First-principles data

Mg₅S₄Se (R3m, #160)
functional: LAK
remark: doubtful: it includes the strain energy of another functional's geometry
heat of formation: -1.64 eV/atom

magnesium zirconate (C2/m, #12)
functional: revPBE
remark: doubtful: it includes the strain energy of another functional's geometry
heat of formation: -2.81 eV/atom

In₃GaAlAs₅ (R3m, #160)
functional: MACE-MPA-0+D3(BJ) (machine-learned potential)
heat of formation: -0.23 eV/atom

TiSn₃S₂Se₆ (P3m1, #156)
functional: PET-MAD-S 1.6 (machine-learned potential)
remark: doubtful: it includes the strain energy of another functional's geometry
heat of formation: -0.63 eV/atom

TiMn₂ Laves phase
functional: TPSS
remark: doubtful: it includes the strain energy of another functional's geometry
heat of formation: -0.28 eV/atom
experiment: formation enthalpy = -87 kJ/mol (give or take 0.023, at 298 K, by drop calorimetry)

GeZn₂O₃ (P3m1, #156)
functional: MACE-MPA-0 (machine-learned potential)
heat of formation: -1.32 eV/atom

Hf2Zr3SiCN3 (Imm2)
functional: GGA-PBEsol
heat of formation: -1.32 eV/atom

CsRbSbTlCl₆ (F4̄3m, #216)
functional: PET-MAD-S 1.6 (machine-learned potential)
heat of formation: -1.57 eV/atom